Computed values

| formula | symmetry | case | theory | remark | volume [Å³/atom] | observed |
|---|---|---|---|---|---|---|
| K2NiCl4 | I4/mmm | - | r2SCAN | - | 25.7 | - |
| NaCdI3 | R-3 | -2% isotropic strain within the (0001) plane | vdW-DF2 | - | 38.9 | - |
| PtNi7 | P-6m2 | +2.4% biaxial strain in the (0001) plane | SevenNet-l3i5 (machine-learned potential) | - | 11.8 | - |
| In3AuAl3Ge2 | P-62m | -2.4% isotropic strain within the (10-10) plane | HSE06 | - | 19.8 | - |
| Mn2GeSe4 | I-42m | - | r2SCAN | doubtful: it relaxed to a cell whose proportions differ from the given one's by over 8% | 26.4 | Mn2GeSe4 (Pnma): volume 23.35 Å³/atom (diffraction) |
| PbSnSe2 | Amm2 | - | r2SCAN+rVV10 | - | 27.4 | - |
| Sn2Zr2Se7Te | Pm | - | rev-vdW-DF2 | - | 26.9 | - |
| Re3S2Se2Te2 | P3m1 | - | rev-vdW-DF2 | - | 21.4 | - |
| Hf3Al | Pm-3n | - | LDA | - | 19.4 | - |
| CrCdO6I | P-31c | - | r2SCAN | - | 12.1 | - |
| Sb5Ga3N4As4 | R3m | - | PET-MAD-S 1.6 (machine-learned potential) | - | 22.6 | - |
| Al7As4Sb3 | R3 | +1.6% uniaxial strain along [0001] | HSE06 | - | 25.7 | - |
| LaGe | F-43m | - | PBEsol | - | 37.8 | LaGe (Cmcm): volume 26.46 Å³/atom (diffraction) |
| RhAlCu2 | Pmm2 | -1% isotropic strain within the (001) plane | SevenNet-0 (machine-learned potential) | - | 13.3 | - |
| AgAuNiSn | P3m1 | pressure: 10 GPa | MACE-MPA-0 (machine-learned potential) | - | 16.6 | - |
| B19 VPt | - | +2.4% uniaxial deformation along [100] | r2SCAN | - | 14.2 | unstrained VPt (P4/mmm): volume 14.08 Å³/atom (diffraction) |